{"compound": "Ga₂AlAs₂Sb", "space_group": "P3m1", "system": "(112̄0) face, slab thickness = 8.4 Å", "method": "HSE", "EA [eV]": 3.77}
{"compound": "TaVC2", "space_group": "P4/mmm", "method": "DFT-LDA", "mean density of states in a window of roughly ±0.2 eV centred on E_F [states/eV per atom]": 0.492, "Fermi-surface average of v_F [10⁵ m/s]": 5.298}
{"compound": "ordered Sn₀.₁₂₅Ge₀.₈₇₅S₀.₁₂₅Se₀.₈₇₅", "space_group": "Pm", "system": "neutral V_{Se} defect (site 4 of 7), 32-atom host supercell, chemical potentials taken from the elemental phases", "method": "r2SCAN+rVV10", "ΔE_f [eV]": 1.65}
{"compound": "GaAlO₃", "space_group": "R3c", "system": "(112̄0) face, slab thickness = 7.3 Å", "method": "GGA-PBE", "calculated band gap [eV]": 2.25, "lab value": "GaAlO3 (alloy, R-3c): band gap = 6.45 eV (film, XPS energy-loss onset)"}
{"compound": "Cu2O", "space_group": "Pn-3m", "system": "(111) surface, 10.0 Å film", "method": "HSE03", "EA [eV]": 4.05, "lab value": "Cu2O (Pn-3m): electron affinity = 3.1 eV (approximate value)"}
{"compound": "Mn₂SbPSe₆", "space_group": "R3", "method": "rVV10", "mean atomic volume [Å^3/atom]": 24.3}
{"compound": "Mg3Zn2O5", "space_group": "C2/m", "method": "GGA-PBE", "remark": "doubtful", "hole effective mass (harmonic mean over directions) [m_0]": 1.532}
{"compound": "Fe3Co2Ni", "space_group": "P-3m1", "system": "(11-20) surface, 8.0 Å film", "method": "GGA-PBE", "average nearest-neighbor distance ⟨d_NN⟩ [Å]": 2.417, "z_max − z_min of the slab's atomic positions [Å]": 6.172, "minimum nearest-neighbour distance [Å]": 2.365}
{"compound": "FeCo₂Si₆", "space_group": "P3̄m1", "method": "GGA-PBEsol", "mean atomic volume [Å^3/atom]": 12.6}
{"compound": "PtTe", "space_group": "R3̄m", "system": "Sb_{Te} defect, 7.14% Sb-doped", "method": "rev-vdW-DF2", "mean density of states in a window of roughly ±0.4 eV centred on E_F [states/eV per atom]": 0.495}
{"compound": "GeP", "space_group": "C2/m", "method": "PBE+D3(BJ)", "formation energy per atom [eV atom⁻¹]": -0.02, "lab value": "formation enthalpy = -21 kJ/mol (298.15 K)"}
{"compound": "In₂GaAs₂Sb", "space_group": "P3m1", "system": "(112̄0) face, slab thickness = 8.6 Å", "method": "GGA-PBEsol", "calculated band gap [eV]": 0.87}